Simulation summary

Calculations on KO3Br(11-20) surface [R3m] (12.1 Å film) with PBE yield an ionization potential of 6.57 eV.

With SevenNet-0 (machine-learned potential), we obtain for an iodine-for-selenium substitution (site 3 of 4) in ordered Mg0.2Zn0.8S0.2Se0.8 [Cm] (1 in 12) a substitution energy of 0.63 eV.

Calculations on Ta5NbN6 [P-62m] with PBEsol yield a density of 13.33 g/cm³, a mean distance to the nearest neighbour of 2.077 Å, a lattice constant a of 5.182 Å, a lattice constant c of 5.792 Å, a mean distance from Ta to its 3 nearest neighbours of 2.127 Å and a mean distance from Nb to its 3 nearest neighbours of 2.044 Å.

Calculations on Ti substituting for Hf (8-fold site) in Hf5GaSn3 [P63/mcm] (1 in 20) with MACE-MPA-0 (machine-learned potential) yield a substitution energy of 0.03 eV.

With RPBE, we obtain for the (010) surface of HfTiO4 [P21212] (10.1 Å film) an ionization potential of 6.63 eV.

Calculations on GaAl2AsSb2(100) surface [Imm2] (4.2 Å film) with HSE03 yield an electron affinity of 3.54 eV.

Calculations on the (11-20) surface of MnFe3 [P-6m2] (6.1 Å film) with PBEsol (remark: doubtful) yield a density of states within about 0.2 eV of the Fermi level of 2.054 states/eV per atom.

With PBE, we obtain for a (0001) surface slab of In (about 14 Å thick, with Bi for the outermost In) a density of states within about 0.2 eV of the Fermi level of 0.614 states/eV per atom.

Calculations on TiCrAlC [P-3m1] with MACE-MPA-0 (machine-learned potential) (remark: without LO-TO splitting) yield a top optical phonon of 629 cm⁻¹.

Calculations on a neutral barium self-interstitial in BaThBr6 [Pmma] (32-atom cell) with PBE0 yield a largest spin moment on one atom of 0.314 μB.

With r2SCAN, we obtain for a carbon-for-nitrogen substitution in CaN2 [I4/mmm] (1 in 16) a lattice constant a of 3.596 Å, a lattice constant c of 5.991 Å, a mean distance from the doped site to its nearest neighbour of 1.205 Å and a change in volume per atom of 1.422 %.

With LDA, we obtain for HfSn2GeO8 [P2/m] (remark: doubtful: it includes the strain energy of another functional's geometry) an energy of mixing from HfSn3O8 and HfGe3O8 in the P2/m structure of 15.89 meV/atom.

With PW91, we obtain for CdSiN2 [R3m] a theoretical gap between filled and empty levels of 0.000 eV.

Calculations on an ultrathin sheet of Td-WTe2 (1 layer) with rev-vdW-DF2 yield a work function of 4.41 eV. Experimentally, WTe2 (Pmn21) has a work function of 4.9 eV ((001) face, laser ARPES).

Calculations on Cu4Al3(11-20) surface [R-3m] (6.7 Å film) with PBEsol yield a theoretical band gap of 0.00 eV. Experimentally, bulk Cu4Al3 (monoclinic) has a band gap of 0 eV (metallic, no gap).

With PBEsol, we obtain for a sheet of W2MoS3Se3 a lattice constant a of 3.209 Å, a lattice constant b of 16.64 Å and a height between the outermost atoms of 3.425 Å.

Calculations on the (11-20) surface of WN2 [P63/mmc] (4.4 Å film) with PBE yield a surface energy of 3.24 J/m².

With HSE03, we obtain for an ultrathin sheet of GaNbS2Se2 [Pm] (2 layers) (remark: doubtful) an electron affinity of 5.36 eV.

With SevenNet-0 (machine-learned potential), we obtain for Nb2Cr2CN [P4mm] a lowest optical phonon at the zone centre (negative if imaginary) of 98.88 cm⁻¹.

Calculations on Li3PSe2S2 [Fmm2] with LDA yield a static permittivity of 7.5.

With PBEsol, we obtain for TaW2 [Fmmm] an energy of formation of -0.07 eV per atom.

With PBE, we obtain for ordered Ge0.5Si0.5O2(001) surface [P21] (7.1 Å film) an ionization potential of 8.07 eV.

With PET-OMAD-S (machine-learned potential), we obtain for a neutral indium vacancy in a sheet of ordered In0.5Ga0.5Se0.5Te0.5 (36-atom cell, from the pure elements) a defect formation energy of 1.79 eV.

Calculations on a fluorine-for-carbon substitution in HfC [I4/mmm] (under +1% of biaxial strain in the (001) plane, 1 in 16) with SevenNet-0 (machine-learned potential) yield a substitution energy of -2.78 eV.